Calculated properties

Q: What does DFT-PBEsol give for the strontium nickel silicide SrNi2Si2 (space group I4/mmm) (under biaxial strain of -3.6% in the (001) plane)?
A: The volume per atom is 15.7 Å3/atom.

Q: What does PET-OMAD-S (machine-learned potential) give for the vanadium hydride VH (space group Cccm)?
A: The wavenumber of the lowest-lying optical phonon at the Brillouin zone centre (negative if imaginary) is -161.1 1/cm.

Task: estimate the DFT-PBEsol result for CsSbCl6 (space group R-3).
Answer: static dielectric constant 6.5

Task: estimate the r²SCAN+D3(BJ) result for AsP (space group P-3m1) (under 6 GPa pressure).
Answer: lattice parameter along the a axis 3.351 Å, lattice parameter c 7.816 Å, crystal density 4.628 g/cm³, ⟨dNN⟩ 2.337 Å, smallest first-neighbour distance of phosphorus 2.337 Å and longest P bond length in the first coordination shell 2.337 Å

Task: estimate the SG4 result for Hf2TiSnS4Se4 (space group C2/m) (remark: doubtful: it includes the strain energy of another functional's geometry).
Answer: E_f -1.04 eV per atom

Q: What does DFT-PBEsol give for cubic BN (uniaxial strain ε = +1.2% along [001])?
A: The calculated minimum direct band gap is 8.698 eV.
As measured, BN (hexagonal (h-BN), P63/mmc) has a smallest direct gap of 6.45 eV (film, doped, 300 K, photocurrent excitation spectroscopy).

Q: What does DD-r²SCANH give for Y2S2Se (space group Immm) (+6.75% shear strain between [010] and [100])?
A: The calculated minimum direct band gap is 3.470 eV.

Task: estimate the HSEsol+SOC result for Zn2Ge2Bi3As (space group C2).
Answer: electronic density of states near the Fermi level (within about 0.2 eV) 0.048 states/eV per atom

Q: What does PET-OMat-S (machine-learned potential) give for LaScNiCu (space group Amm2)?
A: The wavenumber of the lowest-lying optical phonon at the Brillouin zone centre (negative if imaginary) is 98.36 1/cm.

Q: What does TPSS give for Hf2N2Te (space group Immm) (remark: doubtful: it includes the strain energy of another functional's geometry)?
A: The E_f is -1.46 eV per atom.

Task: estimate the PET-OMAD-S (machine-learned potential) result for the barium copper arsenide BaCu4As2 (space group Cmmm) (under biaxial strain of +2.4% in the (100) plane).
Answer: ΔE vs. the undeformed cell 8.252 meV atom⁻¹ and average in-plane stress (tensile positive) 3.031 GPa

Task: estimate the r²SCAN+D3(BJ)+SOC result for TiZnBi (space group I4/mmm).
Answer: volume per atom 19.9 Å3/atom